Computed values

* La3Y2Au3 (space group Immm), (001) surface, 10.9 Å film: PET-OMAD-S (machine-learned potential) E$_{surf}$ 1.17 J m-2
* BiSn$_{2}$Zn(11$\bar{2}$0) slab (space group R3m), 8.7 Å film: sX-LDA work function φ 4.27 eV
* ordered Hf$_{0.75}$Ti$_{0.25}$Se$_{2}$ (space group P2/m), sheet, 1 layer: HSE06+D3 calculated minimum direct band gap 0.860 eV
* CoHfRuZr (space group F$\bar{4}$3m): r2SCAN+SOC magnetic moment 0.27 μ_B/atom
* Cr$_{2}$W$_{3}$ (space group P4/mmm): PET-OMat-S (machine-learned potential) cell volume per atom 14.4 Å3/atom
* ZrAu3 (space group Pmmn), neutral Au vacancy (site 1 of 2), 32-atom cell, Zr-rich: DFT-PBEsol E$_{f}$ 0.74 eV
* ordered SrAg$_{2}$Sn$_{0.5}$Ge$_{1.5}$ (space group P$\bar{4}$m2), neutral Ag vacancy (site 2 of 3), 30-atom cell, from the pure elements: rev-vdW-DF2 (remark: doubtful: it includes the strain energy of another functional's geometry) E$_{f}$ 1.04 eV
* Hf3RhCoCuAl3 (space group P-6), neutral Co-on-Al antisite, 27-atom cell: DFT (LDA) density of states N(E) averaged over approximately E$_{F}$ ± 0.4 eV 0.578 states/eV per atom, DOS spin polarization near E$_{F}$ -3.13 %, net spin magnetization integrated over the cell 0.330 μB, maximum local spin moment 0.343 μB
* Ag$_{2}$BaCuF$_{8}$ (space group I$\bar{4}$), neutral Cu self-interstitial, 24-atom cell, from the pure elements: PET-OMat-S (machine-learned potential) (remark: doubtful: the cell, or its vacuum, may be too small for this result) E$_{f}$ -1.56 eV
* MnMo$_{2}$V$_{6}$(001) slab (space group C2/m), 6.3 Å film: DFT (LDA) (remark: doubtful: it includes the strain energy of another functional's geometry) E$_{surf}$ 3.55 J m-2
* O$_{3}$SrTi(10$\bar{1}$1) slab (space group R$\bar{3}$), 4.4 Å film: DFT-HSE06 average nearest-neighbour interatomic distance 1.927 Å, geometric slab thickness excluding atomic radii 4.082 Å, shortest interatomic distance 1.733 Å
* Hf$_{2}$N$_{4}$NbV (space group Cm): DFT-PBEsol cell volume per atom 10.6 Å3/atom
* Heusler Ag$_{2}$CeIn: DFT-PBEsol lattice parameter a 6.994 Å, ρ 9.138 g/cm^3, average nearest-neighbour interatomic distance 3.028 Å, average bond length from Ce to its 8 closest atoms 3.028 Å [observed: a = 7.108 Å (L21 type (Heusler))]
* NNi$_{3}$(11$\bar{2}$0) slab (space group P6$_{3}$22), 9.1 Å film: GAM (remark: doubtful: it includes the strain energy of another functional's geometry) E$_{surf}$ 1.58 J m-2
* alpha-As$_{2}$Te$_{3}$ (space group C2/m), Re replacing Te (site 1 of 3), 1 in 18: rVV10 (remark: doubtful) substitution energy E$_{sub}$ 2.57 eV
* AgLa$_{2}$NiZn(001) slab (space group P2$_{1}$/m), 6.9 Å film: WC calculated E$_{g}$ 0.00 eV
* Ge$_{5}$SiTa$_{3}$ (space group C2): PET-OMat-S (machine-learned potential) bulk modulus B 155 GPa
* Ge$_{4}$Ni$_{6}$Sc (space group P$\bar{6}$m2), Si replacing Ge (9-fold site), 1 in 12: DFT-PBEsol density of states N(E) averaged over approximately E$_{F}$ ± 0.4 eV 0.508 states/eV per atom
* AlCu$_{2}$Sc$_{3}$(101) slab (space group P4/mmm), 9.2 Å film: WC (remark: doubtful: it includes the strain energy of another functional's geometry) E$_{surf}$ 1.91 J m-2
* AgPt (space group R$\bar{3}$m): DFT-HSE06 calculated E$_{g}$ 0.00 eV
* N$_{7}$PTi$_{5}$Zr$_{3}$ (space group C222), middle pair: r2SCAN+rVV10 density of states N(E) averaged over approximately E$_{F}$ ± 0.4 eV 0.455 states/eV per atom
* S$_{3}$Zr (space group P2$_{1}$/m): rev-vdW-DF2 E$_{form}$ -1.42 eV atom⁻¹ [observed: formation enthalpy -619.8 kJ/mol, or -1.606 eV/atom (powder, assessed value from Chemical Thermodynamics of Zirconium)]
* P$_{3}$Rb$_{2}$ (space group Fmmm), neutral P vacancy (site 2 of 2), 30-atom cell, P-rich: DFT-HSE06 (remark: doubtful: it includes the strain energy of another functional's geometry) E$_{f}$ 1.84 eV
* SSeZr (space group P3m1): r2SCAN+D3(BJ) lattice parameter a 3.728 Å, cell length c 24.04 Å